{"formula": "rhombohedral silver chromium diselenide (AgCrSe2)", "sg": "No. 160", "experiment": "volume 20.66 Å³/atom (4 K, diffraction)", "xc": "r2SCAN+rVV10", "cell volume per atom [A^3/atom]": 20.8}